DFT results

Task: estimate the HSE06+D3 result for tetragonal InNaTe₂ (I4/mcm).
Answer: mean atomic volume 28.5 A^3/atom
In the lab, it shows a volume of 31.53 Å³/atom (diffraction).

Q: What does PBE give for Heusler Co2TiAl (Fm-3m)?
A: The mean atomic volume is 12.4 A^3/atom.

Q: What does HSE06 give for alpha-SrSiO3 (C2/c)?
A: The mean atomic volume is 15.0 A^3/atom.
In experiments on it, the volume is 14.87 Å³/atom (293 K, diffraction).

Q: What does optB86b-vdW give for orthorhombic Ni₄B₃?
A: The mean atomic volume is 8.3 A^3/atom.
As measured, Ni4B3 (Pnma) has a volume of 8.36 Å³/atom (diffraction).

Task: estimate the rev-vdW-DF2 result for rock-salt UO.
Answer: mean atomic volume 14.1 A^3/atom
Measurements on UO (Fm-3m) find a volume of 14.89 Å³/atom (diffraction).

Q: What does B3LYP give for filled skutterudite Ru₄CeP₁₂?
A: The mean atomic volume is 15.9 A^3/atom.

Q: What does r²SCANh give for trigonal HfCs₂F₆ (P3̄m1)?
A: The mean atomic volume is 19.5 A^3/atom.
When HfCs2F6 (P-3m1) is measured, the volume is 19.65 Å³/atom (diffraction).

Task: estimate the PET-OMat (a learned potential that was trained on PBE), at its own relaxed structure and not DFT's result for ScCu2 (I4/mmm).
Answer: mean atomic volume 15.2 A^3/atom

Task: estimate the vdW-DF2 result for anatase TiO2 (I41/amd).
Answer: mean atomic volume 12.1 A^3/atom
In the lab, it shows a volume of 11.17 Å³/atom (diffraction).

Q: What does r²SCAN-L give for C40 VSi₂ (P6₄22)?
A: The mean atomic volume is 12.6 A^3/atom.
In experiments on it, the volume is 12.82 Å³/atom (diffraction).

Q: What does B3LYP give for LaFe4Sb12 (Im-3)?
A: The mean atomic volume is 24.7 A^3/atom.

Q: What does revTPSS give for tetragonal SrO₂ (I4/mmm)?
A: The mean atomic volume is 14.0 A^3/atom.
Experimentally, it has a volume of 13.76 Å³/atom (diffraction).

Q: What does PET-OMat (a learned potential that was trained on PBE), at its own relaxed structure and not DFT's give for L12 IrMn₃?
A: The mean atomic volume is 12.6 A^3/atom.

Q: What does rev-vdW-DF2 give for cubic GaZrPd₂ (Fm3̄m)?
A: The mean atomic volume is 16.5 A^3/atom.

Q: What does r²SCAN0 give for LiSrBO3 (P21/c)?
A: The mean atomic volume is 11.6 A^3/atom.
In the lab, LiSrBO3 (P21/c) shows a volume of 11.64 Å³/atom (diffraction).

Task: estimate the SCAN result for tetragonal Mn₂ZnO₄ (I4₁/amd).
Answer: mean atomic volume 10.7 A^3/atom
Measurements on it find a volume of 10.80 Å³/atom (diffraction).

Q: What does vdW-DF-cx give for cubic SnCsCl₃?
A: The mean atomic volume is 33.9 A^3/atom.
When it is measured, the volume is 33.35 Å³/atom (diffraction).

Q: What does rev-vdW-DF2 give for hexagonal TaPbSe₂ (P6̄m2)?
A: The mean atomic volume is 24.4 A^3/atom.
As measured, it has a volume of 23.96 Å³/atom (diffraction).

Q: What does vdW-DF-cx give for antifluorite SnMg₂ (Fm3̄m)?
A: The mean atomic volume is 25.8 A^3/atom.
Measurements on SnMg2 (Fm-3m) find a volume of 25.73 Å³/atom (diffraction).

Task: estimate the r²SCAN result for monoclinic InRbS₂ (C2/c).
Answer: mean atomic volume 30.3 A^3/atom
Experimentally, InRbS2 (C2/c) has a volume of 29.33 Å³/atom (diffraction).

Task: estimate the vdW-DF3-opt2 result for orthorhombic Ag₈GeS₆ (remark: it relaxed far from the starting structure).
Answer: mean atomic volume 19.8 A^3/atom
Experimentally, it has a volume of 19.99 Å³/atom (diffraction).

Task: estimate the r²SCAN result for NaFeO2 (Pna21).
Answer: mean atomic volume 13.5 A^3/atom
In experiments on NaFeO2 (Pna21), the volume is 13.60 Å³/atom (diffraction).

Task: estimate the MS2 result for B1 YbTe.
Answer: mean atomic volume 29.5 A^3/atom
In experiments on it, the volume is 32.31 Å³/atom (diffraction).

Q: What does optB88-vdW give for orthorhombic Sb₂Se₃ (Pnma)?
A: The mean atomic volume is 28.5 A^3/atom.
In the lab, it shows a volume of 27.09 Å³/atom (diffraction).